Computed values

| compound | symmetry | case | experiment | functional | remark | calculated VBM–CBM gap [eV] |
|---|---|---|---|---|---|---|
| YSc2In2N5(010) | #44 | film thickness 4.7 Å | - | PBE | - | 1.31 |
| LiS | #194 | - | - | HSE06@PBE | - | 2.05 |
| L10 FePt(101) | #123 | film thickness 8.7 Å | - | PBEsol | - | 0.00 |
| MgGeO3 | #12 | - | MgGeO3 (Pbca): optical gap 5.68 eV (polycrystal, 295 K, diffuse reflectance) | PBEsol | - | 2.70 |
| GaAlIn2O6 | #8 | - | - | PBE | - | 1.38 |
| α-CsCl | #221 | - | band gap 8.3 eV | SCAN | - | 5.91 |
| diamond cubic Si | #227 | - | band gap 1.14 eV (undoped) | optB88-vdW | - | 0.71 |
| InGaS3 | Cm | (010) surface, 7.7 Å film | bulk InGaS3 (P61): band gap 2.73 eV (imaging spectroscopic ellipsometry) | HSE06@PBE | - | 2.94 |
| HfO2 | - | (100)-oriented slab, ca. 12 Å thick | - | HSE06@PBE | - | 5.93 |
| SnPtSe4 | #11 | 2D form, layer number N = 1 | - | HSE06@PBE | - | 1.80 |
| InGa2AlP4 | #6 | - | - | r2SCAN | - | 1.58 |
| Mg2AgZn(110) | #225 | film thickness 14.1 Å | - | r2SCAN | - | 0.00 |
| HfZrSe4 | #119 | - | - | LAK | - | 0.32 |
| Zr2NbC2N | P-3m1 | - | - | r²SCAN+SOC | - | 0.00 |
| HZn2AsO5 | #2 | - | - | PBE | - | 2.51 |
| InGaAl3As5(11-20) | #160 | film thickness 4.1 Å | - | PW91 | - | 1.91 |
| NbMo | - | (010)-oriented slab, ~9 Å slab cut parallel to {110} of the cubic parent structure, with Re occupying the outermost Mo sites | - | PBE | - | 0.00 |
| Cu2WS4 | #111 | 2D form, 3-layer | bulk Cu2WS4 (I-42m): band gap 2.1 eV (powder, diffuse reflectance) | HSE06 | - | 2.32 |
| tetragonal MgF2 | - | - | optical gap 11.8 eV (single crystal) | r²SCAN+D3(BJ) | - | 8.11 |
| Heusler TiCo2Sn | Fm-3m | - | - | WC | - | 0.00 |
| BiSbO4 | #65 | - | - | HSEsol | - | 1.81 |
| PbHfS3(010) | #62 | film thickness 5.7 Å | - | HSE06 | - | 2.60 |
| monoclinic NiP2 | - | - | optical gap 0.73 eV (300 K, direct) | HSE06 | doubtful: the k-points may have missed a band edge, or a crossing of bands | 1.46 |
| delta-WN | P-6m2 | - | - | PBE+rVV10L | - | 0.00 |
| InSbSeTe2 | Imm2 | - | - | PBEsol | - | 0.00 |
| tetragonal NaTaO3 | - | - | NaTaO3 (phase not stated): band gap 4.0 eV (powder, NiO-loaded photocatalyst) | rSCAN | - | 2.71 |
| SrCa3Pb12 | #229 | - | - | r2SCAN | - | 0.00 |
| Li3PS2Se2(110) | #42 | film thickness 8.7 Å | - | HSE06@PBE | doubtful: the step to a band edge, which was taken from another method's bands, may not hold here | 3.36 |
| B1 LiCl(110) | - | film thickness 9.0 Å | bulk LiCl (Fm-3m): band gap 9.5 eV (approximate, exciton absorption not clearly separated, optical absorption) | PBEsol | - | 5.06 |
| Hf2S2SeTe | - | 2D form | - | HSE03 | - | 0.43 |
| Ga4As3Sb(010) | #8 | film thickness 4.1 Å | GaAs0.75Sb0.25 (alloy, F-43m): band gap 1.08 eV (film, 300 K, photoemission) | PBEsol | - | 1.60 |
| GeSiO4(010) | #65 | film thickness 6.1 Å | - | LDA | - | 2.41 |